Simulation summary

In the lab, Co2Nb (Fd-3m) at ambient pressure shows a volume of 12.95 Å³/atom (diffraction). With MACE-MPA-0 (machine-learned potential), we obtain for Co2Nb (space group P6422, hexagonal) (pressurized to 4.5 GPa) a volume of 12.9 Å³ per atom. As measured, CuTe2I (P21/c) has a volume of 30.99 Å³/atom (diffraction). With PBE+D3(BJ), we obtain for CuTe2I (space group P21/c) a volume of 29.5 Å³ per atom. Experiment gives AgP2Se6V (C2) a volume of 23.35 Å³/atom (diffraction). With rev-vdW-DF2, we obtain for AgP2Se6V (space group C2, monoclinic) a volume of 23.2 Å³ per atom. Calculations on MoO6Re (space group Cmmm, orthorhombic) with PET-MAD-S 1.6 (machine-learned potential) yield a volume of 14.6 Å³ per atom. Calculations on ordered HgS0.8Se0.2 (space group R3m, rhombohedral) with PW91 yield a volume of 26.8 Å³ per atom. With PBEsol, we obtain for CoRu (space group R-3m, rhombohedral) (remark: not the ground state) a volume of 11.9 Å³ per atom. Calculations on SnPbSSe (space group R3m) with vdW-DF-cx yield a volume of 26.2 Å³ per atom. In experiments on unstrained LuRbSe2 (R-3m), the volume is 29.06 Å³/atom (153 K, diffraction). Calculations on LuRbSe2 (space group R-3m, rhombohedral) ([0001] axis strained uniaxially by +3%) with SevenNet-0+D3(BJ) (machine-learned potential) yield a volume of 29.3 Å³ per atom. When CoSi2 (Fm-3m) is measured, the volume is 12.87 Å³/atom (diffraction). Calculations on CaF2-type CoSi2 with SevenNet-l3i5 (machine-learned potential) yield a volume of 12.9 Å³ per atom. Experiment gives unstrained AgCrS2 (R3m) a volume of 18.11 Å³/atom (diffraction). Calculations on AgCrS2 (space group R3m) (-2% biaxial strain in the (0001) plane) with PBEsol yield a volume of 17.0 Å³ per atom. Calculations on BrMoS (space group F-43m, cubic) with SevenNet-l3i5 (machine-learned potential) yield a volume of 21.5 Å³ per atom. With PET-OMAD-S (machine-learned potential), we obtain for Al2InNP2 (space group I-4m2, tetragonal) a volume of 17.7 Å³ per atom. With PBEsol, we obtain for CuI2Na (space group R-3m, rhombohedral) a volume of 27.0 Å³ per atom. With PBE, we obtain for ordered Hg0.5Cd0.5Te (space group P-4m2, tetragonal) a volume of 36.6 Å³ per atom. With PET-OMat-S (machine-learned potential), we obtain for Pd5IrGeSi2 (space group Amm2) a volume of 14.9 Å³ per atom. Calculations on Mo3WS5Se3 (space group P3m1) (-0.8% biaxial strain in the (0001) plane) with GFN1-xTB (tight binding) (remark: doubtful: it relaxed to a cell whose proportions differ from the given one's by over 8%) yield a volume of 17.9 Å³ per atom. With PET-OMat-S (machine-learned potential), we obtain for AgGaO6V2 (space group P4/mmm, tetragonal) a volume of 11.1 Å³ per atom. With PBEsol, we obtain for GeS3SeSn (space group P1, triclinic) ([001] axis strained uniaxially by -1.5%) a volume of 26.2 Å³ per atom. With r²SCAN+D3(BJ), we obtain for MgO6Sn5 (space group P4mm, tetragonal) (+0.8% (001) biaxial strain) a volume of 17.5 Å³ per atom. With MACE-MPA-0+D3(BJ) (machine-learned potential), we obtain for O6Pb2TiZr (space group P4mm, tetragonal) a volume of 14.0 Å³ per atom. Calculations on ClNPbZn (space group P3m1, trigonal) with rev-vdW-DF2 yield a volume of 22.7 Å³ per atom. Calculations on BaCu3Ga4 (space group P4/mmm, tetragonal) (+1.5% (001) biaxial strain) with PET-OMat-S (machine-learned potential) yield a volume of 19.6 Å³ per atom. With PET-MAD-S 1.6 (machine-learned potential), we obtain for B2LiNaO4 (space group I-4, tetragonal) (pressurized to 6 GPa) a volume of 7.6 Å³ per atom. Calculations on ordered Hf0.5Ti0.5O2 (space group Cm, monoclinic) with PET-OMat-S (machine-learned potential) yield a volume of 13.5 Å³ per atom.